BiCu4As [P4mm]; LDA (remark: doubtful: it includes the strain energy of another functional's geometry); E_f: 0.12 eV atom⁻¹
HfSiC2 [P3m1]; PBEsol; conduction-band effective mass: 0.65 mₑ
Li3Ge2 [P4/mbm]; optB88-vdW (remark: doubtful); N(E) within ~0.2 eV of E_F: 0.284 states/eV per atom
SnO [Cmc21], at 1 GPa; PBE+D3(BJ); harmonic mean of the directional hole effective masses: 0.917 mₑ
W2S3Se [Cm]; PBE+D3(BJ); cell parameter a: 12.42 angstrom; unit cell dimension b: 3.187 angstrom; unit-cell edge length c: 5.515 angstrom; crystallographic density D_x: 8.349 g/cm3; mean nearest-neighbor separation: 2.427 angstrom; ∠(a, c) of the conventional cell: 98.41 deg
TaScSr2O6 [Amm2], +5.4% shear strain between [001] and [100]; PBEsol (remark: doubtful: the cell may not be fully relaxed); mean nearest-neighbor separation: 2.124 angstrom; shortest center-to-vertex distance in the Ta coordination polyhedron: 1.942 angstrom; maximum distance from Ta to its first-shell neighbors: 2.026 angstrom
AlGaO3 [R3], on the lattice of InAlO3; PBEsol; mean nearest-neighbor separation: 1.980 angstrom
ferroelectric NaNO2, +2% uniaxial strain along [010]; PBE; ε(0): 5.7 [experimental value: unstrained NaNO2 (Imm2): static permittivity = 8 (single crystal, 300 K, largest value)]
AlFeBi2O6 [Fm-3m]; PBE (remark: doubtful); net magnetic moment μ: 0.10 μB per atom
Pb8ZnPd [C222]; PET-OMAD-S (machine-learned potential); E_f: -0.03 eV atom⁻¹
NiZnSe2 [R-3m], -0.8% biaxial strain in the (0001) plane; PBEsol; volume per atom: 16.3 Å³ per atom
GeO2 [C222_1]; PBE; lowest optical-branch frequency at the BZ center (negative for an imaginary mode): -64.03 1/cm
In8RhLa2 [P4/mmm]; r²SCAN; E_f: -0.59 eV atom⁻¹
ordered Na0.75Li0.25I [P-43m]; PBEsol (remark: doubtful); harmonic mean of the directional hole effective masses: 1.283 mₑ
CuHgSBr [Pmma], +1% biaxial strain in the (100) plane; PET-MAD-S 1.6 (machine-learned potential); volume per atom: 24.4 Å³ per atom [experimental value: unstrained CuHgSBr (Pmma): volume = 23.77 Å³/atom (diffraction)]
Al4NiPt3 [R3], +1% biaxial strain in the (0001) plane; r²SCAN; N(E) within ~0.2 eV of E_F: 0.184 states/eV per atom; strain energy per atom: 2.864 meV per atom; mean in-plane stress (negative in compression): 3.185 GPa